Simulation summary

Within r²SCAN, beta-Si3N4 (+1.2% uniaxial strain along [1-100]) is found to have a mean electron mass of 0.50 m_e. Measurements on Si3N4 (amorphous) find an electron mass of 0.5 m_e (film, approximate value).
Zn6S5Se (space group P3m1) was studied in LDA, where its volume equals 19 Å³/atom.
Sr2NaO6Cl (space group Fm-3m) was studied in GGA-PBEsol, where its calculated smallest direct gap equals 1.120 eV.
RbCl (space group Pm-3m) (-2.4% biaxial strain in the (110) plane) was studied in GGA-PBEsol, where its volume equals 28 Å³/atom. When unstrained RbCl (Fm-3m) is measured, the volume is 35.60 Å³/atom (diffraction).